{"formula": "ZrSiS4", "sg": "C2/m", "xc": "vdW-DF-cx", "magnetic moment [μB per atom]": 0.00}
{"formula": "GaScO3", "sg": "R3c, #161", "xc": "r²SCAN", "magnetic moment [μB per atom]": 0.00}
{"formula": "Sn2SeBr2", "sg": "R-3m, #166", "xc": "r²SCAN+rVV10", "calculated band gap [eV]": 0.93}
{"formula": "TcNb3Cs2O12", "sg": "R3m, #160", "xc": "r²SCAN", "remark": "without LO-TO splitting", "highest zone-center phonon [cm⁻¹]": 925}
{"formula": "PdMg5", "sg": "P4/mmm, #123", "xc": "r²SCAN", "volume [Å³ per atom]": 20.1}
{"formula": "C40 NbSi2", "xc": "PBEsol, Reuss's bound at 300 K", "Reuss bulk modulus at 300 K by PBEsol [GPa]": 180, "measured": "bulk modulus = 191.5 GPa (single crystal, resonant ultrasound spectroscopy)"}
{"formula": "Ga4Cu4Ba", "sg": "I4/m, #87", "xc": "r²SCAN", "volume [Å³ per atom]": 18.1}
{"formula": "3R-ZrCl2", "sg": "R3m, #160", "xc": "r²SCAN", "electronic permittivity": 8.84}
{"formula": "rhombohedral PbZrO3", "sg": "R3m", "xc": "GGA-PBEsol", "largest longitudinal piezoelectric stress coefficient e [C/m²]": 3.94, "largest longitudinal piezoelectric strain coefficient d [pC/N]": 37.7, "largest longitudinal piezoelectric voltage coefficient g [mV m/N]": 66.8, "largest piezoelectric shear coefficient of any cut [pC/N]": 84.0, "hydrostatic piezoelectric coefficient [pC/N]": 10.1, "largest coupling k² of a plate's longitudinal thickness vibration [%]": 17.2}
{"formula": "NbSe2", "sg": "P6_3/mmc, #194", "case": "wavelength: 633, thickness: 200", "xc": "r²SCAN", "least plasma energy over polarisations [eV]": 1.02, "reflectance at 633 nm [%]": 28, "plasmonic quality −ε1/ε2 at 633 nm": 0.00, "lightness L*": 59, "redness a*": 4, "yellowness b*": -9}
{"formula": "Rh2Mg", "sg": "Fd-3m, #227", "xc": "a learned potential, on a structure that the potential relaxed and DFT didn't", "volume by a learned potential, on a structure that it relaxed and DFT didn't [Å³ per atom]": 15.71, "formation energy by a learned potential, on a structure that it relaxed and DFT didn't [eV per atom]": -0.186, "energy above rivals by a learned potential, on a structure that it relaxed and DFT didn't [meV per atom]": 127}
{"formula": "Ta2Se", "sg": "P4/nmm, #129", "xc": "optB86b-vdW", "calculated band gap [eV]": 0.00, "measured": "band gap = 0 eV (a metal, no gap)"}
{"formula": "MgSn(BO3)2", "sg": "R-3", "case": "window: 900 1050", "xc": "r²SCAN", "strongest Raman line between 900 and 1050 cm⁻¹ [cm⁻¹]": 940, "scattering efficiency of the strongest Raman line between 900 and 1050 cm⁻¹ [10⁻⁹ per cm and steradian]": 2.0, "scattering efficiency of all the Raman lines between 900 and 1050 cm⁻¹, longitudinal ones aside [10⁻⁹ per cm and steradian]": 2.0, "share of the strongest Raman line between 900 and 1050 cm⁻¹ in the area of all above 50 cm⁻¹, longitudinal ones aside [%]": 1, "highest vibration at Γ, without the longitudinal shift [cm⁻¹]": 1247}
{"formula": "Li4O2F3", "sg": "P-6m2, #187", "xc": "r²SCAN", "density [g/cm³]": 2.60, "energy above competing phases [meV/atom]": 37, "cohesive energy [eV/atom]": 4.03, "states at Fermi level [per eV per atom]": 0.08}
{"formula": "Hf2BTe MAX phase", "xc": "r²SCAN", "share of sunlight that a flat surface absorbs [%]": 55, "plasmonic quality −ε1/ε2 at 633 nm": 0.00, "reflectance at 633 nm [%]": 48, "transmittance of daylight through a film 10 nm thick [%]": 41}
{"formula": "PtKGe", "sg": "Pnma, #62", "xc": "r²SCAN", "density [g/cm³]": 8.05, "energy above competing phases [meV/atom]": 185, "cohesive energy [eV/atom]": 3.78, "states at Fermi level [per eV per atom]": 0.59}
{"formula": "Al2ZnRh3", "sg": "P-3m1, #164", "xc": "r²SCAN", "phonon-limited resistivity at 300 K along the best direction in r2SCAN [μΩ cm]": 3.02, "ratio of the highest to the lowest resistivity by direction in r2SCAN": 1.39, "phonon-limited resistivity at 77 K by Ziman's formula in r2SCAN [μΩ cm]": 0.42, "rise of the phonon-limited resistivity with temperature at 300 K in r2SCAN [% per K]": 0.38, "Drude lifetime of the electrons at 300 K [fs]": 55.8, "plasma energy in r2SCAN [eV]": 5.13}
{"formula": "NiSi2P2", "sg": "P2_1/c, #14", "xc": "r²SCAN+rVV10", "magnetic moment [μB per atom]": 0.00}
{"formula": "NbP3O10", "sg": "P2_1/c, #14", "xc": "r²SCAN, of the electrons alone, at long wavelengths", "refractive index": 1.599, "birefringence": 0.087}
{"formula": "AlAgCs2P2", "sg": "Ibam, #72", "xc": "r²SCAN+rVV10", "change of the mean refractive index with pressure [10⁻³ per GPa]": 25.02, "largest stress-optic coefficient [per TPa]": 31.19, "largest acousto-optic figure of merit for longitudinal sound [10⁻¹⁵ s³/kg]": 63.8, "largest Brillouin figure n⁷p²/ρv [10⁻⁹ m² s/kg]": 1202.2}
{"formula": "CuPb4NaTe5", "sg": "I-4, #82", "xc": "HSE", "calculated band gap [eV]": 1.46}
{"formula": "AlGaI2Cl2", "sg": "C2, #5", "xc": "r²SCAN+D4", "calculated band gap [eV]": 3.84}
{"formula": "BaN3Cl", "sg": "P2_1/m, #11", "xc": "r²SCAN", "calculated least direct gap [eV]": 4.70}
{"formula": "ZnCa", "sg": "Cmcm, #63", "xc": "PBEsol with the coupling to phonons", "Sommerfeld coefficient γ [mJ/(mol K²)]": 5.63}
{"formula": "ThGeSiN4", "sg": "I-4, #82", "xc": "r²SCAN", "magnetic moment [μB per atom]": 0.00}
{"formula": "NaAsF6", "sg": "R-3, #148", "xc": "r²SCAN, of the electrons alone, at long wavelengths", "birefringence": 0.004, "refractive index": 1.380}
{"formula": "HfNa2F6", "sg": "P-31m, #162", "case": "gap: HSE06, wavelength: 589, thickness: 500", "xc": "r²SCAN with independent particles and HSE06's gap, at long wavelengths", "long-wave refractive index by independent particles": 1.43, "long-wave birefringence by independent particles": 0.003}
{"formula": "TaUFrO6", "sg": "P4_122, #91", "xc": "r²SCAN", "shear modulus [GPa]": 62, "Young's modulus [GPa]": 153}
{"formula": "Ti2K12SiS12", "sg": "P-42_1c, #114", "case": "gap: HSE06, wavelength: 589, thickness: 500", "xc": "r²SCAN", "calculated Kane energy of the transition across the least direct gap [eV]": 0.08}
{"formula": "Ba2MgP2", "sg": "Ibam", "xc": "r²SCAN+rVV10, with polar phonons by Feynman's polaron", "mass of the electrons' large polaron [mₑ]": 0.438, "mass of the holes' large polaron [mₑ]": 0.511}
{"formula": "CaNaP", "sg": "Pnma, #62", "xc": "r²SCAN+rVV10", "formation energy [eV per atom]": -0.98}
{"formula": "CrNbN", "sg": "P4/nmm", "xc": "r²SCAN+rVV10", "width of the hyperbolic range of photon energy [eV]": 0.18, "chroma C*": 2, "lightness L*": 76, "redness a*": 0.00, "yellowness b*": -2, "least plasma energy over polarisations [eV]": 0.90}